Simulation summary

| Compound | Symmetry | System | Theory | Remark | Result | expt. |
|---|---|---|---|---|---|---|
| Hf2SnGeO8 | Cmm2, no. 35 | - | PET-OMat-S (machine-learned potential) | - | volume 11.9 Å³ per atom | - |
| K4STe | R-3m, no. 166 | - | DFT (PBEsol) | - | bulk modulus 17 GPa | - |
| RbLiBr2 | R-3m, no. 166 | - | r2SCAN meta-GGA | - | density 3.501 g/cm³; mean distance to the nearest neighbour 3.004 Å; lattice constant a 4.293 Å; lattice constant c 22.49 Å; mean distance from the Li site to its 6 nearest neighbours 2.884 Å | - |
| InSbS3 | C2/m, no. 12 | - | DFT-LDA | - | lowest optical phonon at the zone centre (negative if imaginary) 23.10 cm⁻¹ | - |
| hexagonal WSi2 | P6222, no. 180 | - | N12 | - | volume 13.4 Å³ per atom | WSi2 (I4/mmm): volume 13.48 Å³/atom (diffraction) |
| Ba2ZrSnO6 | Fm-3m, no. 225 | pressure: 4 GPa | HSE06 hybrid DFT | - | calculated band gap 6.24 eV | BaZr0.5Sn0.5O3 (alloy, Pm-3m) at ambient pressure: band gap 4.2 eV (UV-vis diffuse reflectance at room temperature) |
| YScIrZn | F-43m, no. 216 | - | r2SCAN meta-GGA | - | energy of formation -0.70 eV per atom | - |
| MgZnSe2 | P-4m2 | at 2 GPa | PBEsol on HSE06 bands + SOC | - | electron mobility at 300 K (mean over directions) 476.0 cm²/(V s); electron mobility at 300 K (in the basal plane) 479.9 cm²/(V s); electron mobility at 300 K (along c) 468.1 cm²/(V s); hole mobility at 300 K (mean over directions) 34.72 cm²/(V s); hole mobility at 300 K (in the basal plane) 35.44 cm²/(V s); hole mobility at 300 K (along c) 33.29 cm²/(V s) | - |
| LuIrCoIn | F-43m, no. 216 | - | PBEsol+DMFT | - | largest lasting moment of a d shell in the paramagnet 0.378 μB; largest instantaneous moment of a d shell 1.482 μB; mass enhancement of the quasiparticles 1.747 | - |
| InSnF5 | Immm | +0.75% biaxial strain in the (001) plane | r2SCAN meta-GGA | - | volume 20.8 Å³ per atom | - |
| Ga4AlP4As | Imm2, no. 44 | under biaxial strain of +1.6% in the (010) plane, other dimensions fixed | GFN1-xTB (tight binding) | - | energy relative to the unstrained cell 5.554 meV/atom; mean in-plane stress, positive in tension 2.381 GPa | - |
| Sn3PtS6Se2 | P3m1, no. 156 | - | rVV10 | - | energy of formation -0.43 eV per atom | - |
| Sc2ZrZn | P4/mmm, no. 123 | - | rev-vdW-DF2 | without LO-TO splitting | top optical phonon 201 cm⁻¹ | - |
| Sn2Ge2Se3Te | Pm, no. 6 | +4.5% axial strain along [010] at fixed cross-section | HSE06 hybrid DFT | - | calculated band gap 1.09 eV | - |
| InSeS2 | P1, no. 1 | - | HSE06+D3(BJ) | - | calculated band gap 1.64 eV | - |
| Na2BaSrSb2 | P-4m2 | - | r2SCAN meta-GGA | - | volume 39.2 Å³ per atom | - |